DFT results

Calculations on trigonal MnFe2 (P-3m1) ((0001) in-plane biaxial strain of -4.5%, no out-of-plane cell relaxation) with DFT (r2SCAN) (remark: without LO-TO splitting) yield a highest optical phonon frequency at Γ of 325 1/cm. With DFT-PBEsol, we obtain for monoclinic NbMoN2 (Cm) ((001) in-plane biaxial strain of -1%) a mean atomic volume of 10.0 A^3/atom. Calculations on orthorhombic BaSrTiSnO6 (Pmmm) (at 5 GPa) with PET-OMat-S+D3(BJ) (machine-learned potential) yield a softest optical mode frequency at q = 0 (negative if unstable) of -199.1 1/cm. Calculations on tetragonal YInN2 (P4/nmm) ((001) in-plane biaxial strain of -0.75%) with DFT-PBE yield a softest optical mode frequency at q = 0 (negative if unstable) of 94.37 1/cm. Calculations on orthorhombic Cu3Ni3In2Sb2 (Pmm2) with DFT-PBEsol yield an enthalpy of formation of -0.05 eV atom⁻¹. With DFT-PBE, we obtain for ZrTi3Si3Ge (Pm) (-1.5% biaxial strain in the (001) plane) a DOS within ~0.2 eV of EF of 0.316 states/eV per atom, an energy difference ΔE with respect to the unstrained lattice of 6.003 meV/atom and a mean in-plane normal stress in the tension-positive convention of -3.957 GPa. Calculations on trigonal SrBa2F6 (P-3m1) (shear strain of +1.12% between the [0001] and [11-20] directions) with optB88-vdW yield a CBM effective mass of 0.48 mₑ. In experiments on TiO2 (P42/mnm), the volume is 10.39 Å³/atom (300 K, diffraction). With GFN1-xTB (tight binding), we obtain for orthorhombic titanium(IV) oxide (Pnma) (remark: doubtful: it relaxed to a cell whose proportions differ from the given one's by over 8%) a mean atomic volume of 14.8 A^3/atom. With DFT (r2SCAN), we obtain for hexagonal tripotassium antimonide (at 2 GPa) (remark: doubtful) a mh* (harmonic average over directions) of 1.399 mₑ. Calculations on Cs2LiFeF6 (P-3m1) (on the lattice of Rb2LiFeF6) with HSEsol yield a maximum spin magnetic moment on a single atom of 4.305 Bohr magnetons. Calculations on orthorhombic SnSi2O6 (C222) (at 4 GPa) with rev-vdW-DF2 yield a CBM effective mass of 0.65 mₑ. Calculations on monoclinic TiIr3O8 (C2/m) (at 10 GPa) with LAK yield a DOS within ~0.4 eV of EF of 0.387 states/eV per atom. As measured, Fe3Si (D0_3, Fm-3m) at ambient pressure has a saturation moment per atom of 1.15 μB (polycrystal, 300 K, MPMS magnetometry). With DFT-PBEsol, we obtain for cubic triiron silicide (Fm-3m) (at 10 GPa) a net magnetization of 1.08 μ_B/atom. With PET-MAD-S 1.6 (machine-learned potential), we obtain for TaNbC2 (Cm) (-4.5% uniaxial strain along [100]) a mean atomic volume of 11.0 A^3/atom. Calculations on trigonal Al2NP (P3m1) with DFT-PBE (remark: without LO-TO splitting) yield a highest optical phonon frequency at Γ of 629 1/cm. Calculations on tetragonal Fe3Co3Zn2C2 (P4mm) with DFT-PBE yield a DOS within ~0.2 eV of EF of 0.704 states/eV per atom, a DOS spin polarization near EF of -70.19 % and a maximum spin magnetic moment on a single atom of 1.365 Bohr magnetons. With PBE+D3(BJ), we obtain for trigonal ordered Hf0.5Zr0.5S2 (P-3m1) ((0001) in-plane biaxial strain of +3%) a mean atomic volume of 22.7 A^3/atom. Experimentally, Cu2O (cuprite, Pn-3m) at ambient pressure has a = 4.27 Å and a density of 6.1 g/cm³ (specific gravity). With DFT (r2SCAN), we obtain for Cu2O (Pn-3m) (at 6 GPa) a unit cell dimension a of 4.198 Å, a density of 6.423 g cm⁻³, an average nearest-neighbour interatomic distance of 1.818 Å, a shortest center-to-vertex distance in the Cu coordination polyhedron of 1.818 Å, a longest Cu bond length in the first coordination shell of 1.818 Å and a relative volume change of -4.149 %. With DFT-PBEsol, we obtain for NaTl-type LiGa (remark: doubtful) an isotropic Poisson ratio (VRH) of 0.245. Calculations on Si3Ge5 (P-43m) (+1% biaxial strain in the (001) plane) with Tersoff (force field) yield an energy difference ΔE with respect to the unstrained lattice of 2.042 meV/atom and a mean in-plane normal stress in the tension-positive convention of 1.495 GPa. Experimentally, Ni (Fm-3m) has an ordered moment of 0.62 μB (for Ni, neutron scattering). With SCAN, we obtain for nickel a DOS within ~0.2 eV of EF of 1.172 states/eV per atom, an avg. Fermi velocity vF of 3.654 10⁵ m/s, a DOS spin polarization near EF of -76.32 % and a maximum spin magnetic moment on a single atom of 0.775 Bohr magnetons. Calculations on rhombohedral ordered Sn0.25Si0.75O2 (R3m) with DFT-PBEsol yield a mh* (harmonic average over directions) of 2.175 mₑ. As measured, LaGa2 (P6/mmm) has a volume of 23.71 Å³/atom (diffraction). Calculations on hexagonal LaGa2 (P6/mmm) with DFT-PBEsol yield a mean atomic volume of 23.3 A^3/atom. Calculations on cubic NaSrNbBiO6 (F-43m) with DFT (r2SCAN) yield a DOS within ~0.2 eV of EF of 0.166 states/eV per atom.